Nb2MoZn (space group P4/mmm) was studied in BLYP (remark: without LO-TO splitting), where its highest phonon wavenumber at q = 0 (without LO–TO splitting) equals 225 cm⁻¹. Ti2Rh4SiGe (space group Cmmm) ((001) biaxial strain, ε = +0.75%) was studied in r²SCAN (remark: without LO-TO splitting), where its highest phonon wavenumber at q = 0 (without LO–TO splitting) equals 362 cm⁻¹. In3SbSe2 (space group I4/mmm) (+1.6% uniaxial deformation along [110]) was studied in MACE-MPA-0 (machine-learned potential) (remark: without LO-TO splitting), where its highest phonon wavenumber at q = 0 (without LO–TO splitting) equals 129 cm⁻¹. BiCuSeO (space group P4/nmm) ((001) biaxial strain, ε = -0.75%) was studied in GGA-PBEsol (remark: without LO-TO splitting), where its highest phonon wavenumber at q = 0 (without LO–TO splitting) equals 426 cm⁻¹. Within SevenNet-0 (machine-learned potential), WV2C2 (space group R-3m) (remark: without LO-TO splitting) is found to have a highest phonon wavenumber at q = 0 (without LO–TO splitting) of 625 cm⁻¹. Within GGA-PBEsol, ZrHfNbN3 (space group P3m1) (-2.25% biaxial strain parallel to (0001), zero out-of-plane strain) (remark: without LO-TO splitting) is found to have a highest phonon wavenumber at q = 0 (without LO–TO splitting) of 586 cm⁻¹. CsVN2 (space group Fd-3m) was studied in GGA-PBEsol (remark: without LO-TO splitting), where its highest phonon wavenumber at q = 0 (without LO–TO splitting) equals 1036 cm⁻¹. Rb2Na2TiTe4 (space group C222) was studied in GGA-PBEsol (remark: without LO-TO splitting), where its highest phonon wavenumber at q = 0 (without LO–TO splitting) equals 285 cm⁻¹. CaNiLiGa (space group R3m) was studied in HSE (remark: without LO-TO splitting), where its highest phonon wavenumber at q = 0 (without LO–TO splitting) equals 403 cm⁻¹. LaLiO2 (space group R-3m) was studied in r²SCAN (remark: without LO-TO splitting), where its highest phonon wavenumber at q = 0 (without LO–TO splitting) equals 782 cm⁻¹. Within GGA-PBEsol, La2EuCaMg2 (space group I4/mmm) (remark: without LO-TO splitting) is found to have a highest phonon wavenumber at q = 0 (without LO–TO splitting) of 205 cm⁻¹. Within rVV10, Sn2ZrF8 (space group C2/m) ((001) biaxial strain, ε = -1.2%) (remark: without LO-TO splitting) is found to have a highest phonon wavenumber at q = 0 (without LO–TO splitting) of 570 cm⁻¹. SrHOI (space group P63mc) ((0001) biaxial strain, ε = -1%) was studied in r²SCAN (remark: without LO-TO splitting), where its highest phonon wavenumber at q = 0 (without LO–TO splitting) equals 3716 cm⁻¹. Within GGA-PBEsol, orthorhombic NiGe (+2% uniaxial deformation along [001]) (remark: without LO-TO splitting) is found to have a highest phonon wavenumber at q = 0 (without LO–TO splitting) of 277 cm⁻¹. Within r²SCAN, GaN (space group R3m) (external pressure of 2.5 GPa) (remark: without LO-TO splitting) is found to have a highest phonon wavenumber at q = 0 (without LO–TO splitting) of 734 cm⁻¹. When GaN (F-43m) at ambient pressure is measured, the highest zone-centre phonon is 552 cm⁻¹. Within r²SCAN, PdNiGe (space group P4/nmm) (+1.5% biaxial strain parallel to (110), zero out-of-plane strain) (remark: without LO-TO splitting) is found to have a highest phonon wavenumber at q = 0 (without LO–TO splitting) of 281 cm⁻¹.